First-principles data

r2SCAN predicts that CsLiI2 (space group P4/nmm) has a calculated smallest valence-to-conduction band gap at the same k-point of 4.628 eV. r2SCAN predicts that KIn3As2Te2 (space group P-4m2) (remark: without LO-TO splitting) has a highest phonon wavenumber at q = 0 (without LO–TO splitting) of 217 cm^-1. PBEsol predicts that wurtzite GaN has an orientation-averaged phonon thermal conductivity at 300 K of 227.3 W/mK, a lattice thermal conductivity perpendicular to the c axis at 300 K of 227.3 W/mK and a mean κ_lat of the monoisotopic crystal at T = 300 K of 308.0 W/mK. Experiment gives it a thermal conductivity of 2 W/(cm K) (300 K) and a thermal conductivity of 2 W/(cm K), or 200 W/(m K) (single crystal, 1e+18 carriers per cm³, in the basal plane, 298 K, n-type, laser flash). HISS gives intermetallic Ta2Mn (space group P21/m) a bulk modulus B of 218 GPa. SevenNet-l3i5 (machine-learned potential) gives the palladium gallium oxide PdGaO2 (space group P63/mmc) a bulk modulus B of 157 GPa. r2SCAN predicts that the magnesium yttrium oxide MgY2O4 (space group Imma) (remark: without LO-TO splitting) has a highest phonon wavenumber at q = 0 (without LO–TO splitting) of 660 cm^-1. PBEsol+SOC gives TiTa4 (space group R-3m) (-1.2% biaxial strain in the (0001) plane) an electronic density of states near the Fermi level (within about 0.2 eV) of 1.581 states/eV per atom. r2SCAN gives ordered AlP0.4As0.6 (space group I-4m2) ((110) biaxial strain, ε = +1%) a cell volume per atom of 22 A^3/atom. r2SCAN gives Mg3SSe2 (space group Immm) an elastic-constant Debye temperature T_D of 447.4 K. r2SCAN+D3(BJ) predicts that InGaZnO4 (space group R3m) (-1% biaxial strain in the (0001) plane) has a calculated band gap E_g of 1.7 eV. Experiment gives unstrained InGaZnO4 (R-3m) a band gap of 3.5 eV (single crystal). r2SCAN gives the beryllium copper indium sulfide Be2CuInS4 (space group I-42m) a harmonic mean of the directional hole effective masses of 0.605 m₀. HSE06 predicts that AlNbO4 (space group I41md) (+0.75% shear strain between [001] and [100]) has a lowest zone-centre optic mode frequency (negative when imaginary) of 81.55 cm^-1. OFR2 gives MgAl5 (space group P-62m) a cell volume per atom of 17 A^3/atom. HSE06+BSE gives orthorhombic tridymite (SiO2) (space group C2221) ((100) biaxial strain, ε = -1%) a binding energy E_b of the lowest-energy direct exciton of 1.344 eV and a real part of the complex refractive index at 589 nm with excitonic effects of 1.548. Experimentally, unstrained SiO2 (amorphous) has a refractive index of 1.46 (infrared). Experimentally, unstrained SiO2 (α-quartz, P3121) has an exciton binding energy of 0.6 eV (single crystal, approximate, absorption edge minus first exciton peak). SevenNet-0 (machine-learned potential) predicts that the copper bismuth selenide Cu3BiSe4 (space group I-42m) has an elastic constant C44 of 8.71 GPa, a Poisson's ratio (Voigt–Reuss–Hill average) of 0.431, a polycrystalline longitudinal sound velocity of 3.205 km s⁻¹, a polycrystalline shear wave velocity of 1.117 km s⁻¹ and an elastic-constant Debye temperature T_D of 130.8 K. r2SCAN predicts that LuCoPO (space group P4/nmm) ((001) biaxial strain, ε = +0.75%) has an out-of-plane strain ε_⊥ for the (001) orientation of -0.723 %. OFR2 gives the zirconium molybdenum germanide ZrMoGe4 (space group Cmmm) a cell volume per atom of 16 A^3/atom. PBEsol predicts that CuAgHgSnSe2Te2 (space group C2) ((010) biaxial strain, ε = +1.6%) has a lowest zone-centre optic mode frequency (negative when imaginary) of 23.81 cm^-1. PBEsol gives intermetallic Ba2Y2LiAg3 (space group I4mm) (-1% [001] uniaxial strain) (remark: without LO-TO splitting) a highest phonon wavenumber at q = 0 (without LO–TO splitting) of 297 cm^-1. PBEsol predicts that intermetallic TiTaAl6 (space group C2/m) has an elastic-constant Debye temperature T_D of 579.5 K. PBEsol predicts that Hf4CO (space group P2/m) has a bulk modulus B of 171 GPa. HSE06 gives Zn2Cd2STe3 (space group C2) a lowest zone-centre optic mode frequency (negative when imaginary) of 48.75 cm^-1. WC predicts that LaRhP (space group P63/mmc) has a cell volume per atom of 20 A^3/atom. SCAN+rVV10 gives CCl4 (space group I-42m) a cell volume per atom of 24 A^3/atom. HSE06 gives ordered ZnI0.5Br1.5 (space group P-4m2) (remark: doubtful: it includes the strain energy of another functional's geometry) an enthalpy of formation of -0.4 eV per atom. PET-MAD-S 1.6 (machine-learned potential) gives intermetallic Rh2Cu3 (space group R-3m) a lowest zone-centre optic mode frequency (negative when imaginary) of 70.36 cm^-1. r2SCAN gives the rubidium tin magnesium telluride Rb2SnMg2Te4 (space group C2/m) a mean bond length between the Mg site and its 4 nearest neighbours of 2.820 Å. PBEsol gives TiV2SiC4 (space group P3m1) a bulk modulus B of 202 GPa. r2SCAN gives the titanium hafnium molybdenum silicide TiHfMoSi6 (space group P2) an enthalpy of formation of -0.5 eV per atom. MACE-MPA-0 (machine-learned potential) gives the zinc platinum oxide Zn2PtO4 (space group Cmmm) a G_VRH of 36.06 GPa, a Young's modulus E in the Hill approximation of 97.88 GPa, a Poisson's ratio (Voigt–Reuss–Hill average) of 0.357, a polycrystalline longitudinal sound velocity of 4.574 km s⁻¹, a polycrystalline shear wave velocity of 2.157 km s⁻¹ and an elastic-constant Debye temperature T_D of 316.3 K. LDA predicts that cassiterite (SnO2) ((100) biaxial strain, ε = +3%) (remark: without LO-TO splitting) has a highest phonon wavenumber at q = 0 (without LO–TO splitting) of 734 cm^-1. When unstrained SnO2 (rutile (cassiterite), P42/mnm) is measured, the highest zone-centre phonon is 773 cm⁻¹ (Raman). PBEsol predicts that omega-Nb (space group P6/mmm) (-1.5% uniaxial strain along [1-100]) has a lowest zone-centre optic mode frequency (negative when imaginary) of -174.6 cm^-1.